LAK run on GaAl₂N₂As (P2₁, No. 4) (remark: doubtful: it includes the strain energy of another functional's geometry) finished: formation energy = -0.8 eV/atom
DFT-PBE run on HgZn₂S₃ (mercury zinc sulfide) (P6₃mc, No. 186) finished: formation energy = -0.5 eV/atom
DFT-PBE run on Cr₆RuPdN₂ (chromium ruthenium palladium nitride) (P4/mmm, No. 123) finished: formation energy = -0.2 eV/atom
TPSS run on ordered Hf₀.₂₅Ti₀.₇₅O₂ (Immm, No. 71) (remark: doubtful: it includes the strain energy of another functional's geometry) finished: formation energy = -3.2 eV/atom
DFT-PBE run on olivine-type LiMgPO₄ (remark: doubtful: it includes the strain energy of another functional's geometry) finished: formation energy = -2.6 eV/atom
DFT-PBEsol run on SnSi₃CGe₃ (Pmm2, No. 25) finished: formation energy = 0.2 eV/atom
SCAN run on Ru-Ni-Ag-Al compound RuNi₂AgAl₄ (R3̄m, No. 166) (remark: doubtful: it includes the strain energy of another functional's geometry) finished: formation energy = -0.6 eV/atom
DFT-PBE run on Ga₂AlAs₃ (gallium aluminum arsenide) (P3m1, No. 156) finished: formation energy = -0.4 eV/atom
PBE+rVV10L run on Pd-Ni-Sn compound PdNiSn₂ (P3̄m1, No. 164) (remark: doubtful: it includes the strain energy of another functional's geometry) finished: formation energy = -0.4 eV/atom
DFT-PBE run on karrooite (MgTi₂O₅) (Cmcm, No. 63) (remark: doubtful: it includes the strain energy of another functional's geometry) finished: formation energy = -3.0 eV/atom; vs experiment: formation enthalpy -2509 kJ/mol, or -3.251 eV/atom (298 K, NIST-JANAF thermochemical tables)
DFT-PBE run on Li-Pb compound Li₂Pb (Fd3̄m, No. 227) finished: formation energy = -0.2 eV/atom
DFT-PBEsol run on Ir-Ni-Cu-Al compound Ir₂NiCuAl₈ (C222, No. 21) finished: formation energy = -0.5 eV/atom
DFT-r2SCAN run on AlB₃N₄ (Pmm2, No. 25) (remark: doubtful: it includes the strain energy of another functional's geometry) finished: formation energy = -1.2 eV/atom
PET-OMat-S (machine-learned potential) run on KInP₂S₇ (C2, No. 5) finished: formation energy = -0.5 eV/atom
SevenNet-0 (machine-learned potential) run on HfZrTi₂Si₄ (hafnium zirconium titanium silicide) (Pm, No. 6) finished: formation energy = -0.8 eV/atom
DFT-PBE run on Pt-Ga compound Pt₃Ga₇ (Im3̄m, No. 229) finished: formation energy = -0.5 eV/atom
DFT (LDA) run on HfZr₂Se₆ (hafnium zirconium selenide) (Immm, No. 71) (remark: doubtful: it includes the strain energy of another functional's geometry) finished: formation energy = -1.1 eV/atom
SevenNet-0 (machine-learned potential) run on SnOHCl (Pmm2, No. 25) finished: formation energy = -1.0 eV/atom
PBE+D3 run on InGaAlN₃ (indium gallium aluminum nitride) (Cm, No. 8) finished: formation energy = -0.7 eV/atom
revPBE run on MnMoGe2 (P21) (remark: doubtful: it includes the strain energy of another functional's geometry) finished: formation energy = -0.1 eV/atom
DFT-PBE run on MnP-type PtSi finished: formation energy = -0.7 eV/atom; vs experiment: formation enthalpy -120 kJ/mol (298.15 K)
DFT-PBE run on beta-quartz GeO2 (P6222) (remark: doubtful: it includes the strain energy of another functional's geometry) finished: formation energy = -1.5 eV/atom; vs experiment: GeO2 (phase not stated): formation enthalpy -538 kJ/mol (298 K)
DFT-PBEsol run on VTaC₂ (vanadium tantalum carbide) (P6̄, No. 174) finished: formation energy = 0.0 eV/atom
DFT-PBE run on Sc2V2GeSi (P4mm) finished: formation energy = -0.6 eV/atom
MACE-MPA-0 (machine-learned potential) run on AgGaSeTe (P4/mmm) finished: formation energy = -0.2 eV/atom
DFT (LDA) run on MnGe₄Se₂Te₃ (I4mm, No. 107) finished: formation energy = -0.1 eV/atom
DFT-r2SCAN run on full-Heusler NbFe₂Al (Fm3̄m, No. 225) finished: formation energy = -0.2 eV/atom
DFT-PBE run on wurtzite-derived ZnSiN₂ finished: formation energy = -0.8 eV/atom
PBE+U run on orthorhombic PrNiO₃ finished: formation energy = -2.4 eV/atom
PET-OMat-S (machine-learned potential) run on Ta-W-Ti compound TaWTi (P3m1, No. 156) finished: formation energy = 0.3 eV/atom
MACE-MPA-0 (machine-learned potential) run on V₂S₂SeTe (P3m1, No. 156) (remark: doubtful: it includes the strain energy of another functional's geometry) finished: formation energy = -0.7 eV/atom
DFT-PBEsol run on Ta-Cu compound Ta₂Cu (P4/mmm, No. 123) finished: formation energy = 0.7 eV/atom